We ran r2SCAN+rVV10 on P2O5 in Cm and found that its V/N is 11 A^3/atom. In experiments on P2O5 (Pnma), the volume is 11.50 Å³/atom (233 K, diffraction).
When Nb₅O₁₂ in I4̄ is calculated with r2SCAN, the V/N is 14 A^3/atom.
When LiAlZr₂S₆ in P3̄1m is calculated with r2SCAN+rVV10, the V/N is 21 A^3/atom.
We ran r2SCAN on NaEuSe₂ in R3̄m and found that its V/N is 27 A^3/atom.
When Ti2ReCu2 in I4/mmm is calculated with r2SCAN, the V/N is 14 A^3/atom.
When CuNbS₃ in P2₁/m is calculated with r2SCAN+rVV10, the V/N is 19 A^3/atom.
We ran r2SCAN on V₄CNH₂ in P2/c and found that its V/N is 8 A^3/atom.
When Li₃In₂ in R3̄m is calculated with PBE, the V/N is 19 A^3/atom. In experiments on Li3In2 (R-3m), the volume is 19.18 Å³/atom (diffraction).
When YAc2GaO6 in R-3 is calculated with HSE06, the V/N is 14 A^3/atom.
When La₂ZrAl₃ in P6₃/mmc is calculated with r2SCAN, the V/N is 24 A^3/atom.
We ran r2SCAN+rVV10 on IrSbP in P21212 and found that its V/N is 19 A^3/atom.
When CaMnNi₂P₂ in P3̄m1 is calculated with r2SCAN, the V/N is 15 A^3/atom.
When orthorhombic calcium titanium oxide is calculated with r2SCAN, the V/N is 11 A^3/atom. Experimentally, it has a volume of 11.18 Å³/atom (diffraction).
We ran PBE on KY2CuSe4 in Cmcm and found that its V/N is 26 A^3/atom.
When SrCdO₂ in R3̄m is calculated with r2SCANh, the V/N is 15 A^3/atom.
We ran r2SCAN+rVV10 on TiBeGe in P4/nmm and found that its V/N is 13 A^3/atom.
When CsRbO in Pnma is calculated with r2SCAN, the V/N is 29 A^3/atom.
We ran PBE on Sr₂Sb₂O₂Se₃ in C2/m and found that its V/N is 25 A^3/atom. In the lab, Sr2Sb2O2Se3 (P21/c) shows a volume of 24.05 Å³/atom (295 K, diffraction).
We ran HSEsol on HfIBr₂ in Pm and found that its V/N is 36 A^3/atom.
We ran r2SCAN+U on RbInCrF₄ in Cm and found that its V/N is 20 A^3/atom.
When tetragonal sodium thiophosphate is calculated with r2SCAN+rVV10, the V/N is 21 A^3/atom. In experiments on it, the volume is 21.44 Å³/atom (300 K, diffraction).
When Pt₃Sb in Pm3̄m is calculated with r2SCAN, the V/N is 17 A^3/atom.
We ran PBE on CuMgTe₂ in I4̄2d and found that its V/N is 30 A^3/atom.
We ran r2SCAN on ScMnP in P6₃mc and found that its V/N is 16 A^3/atom.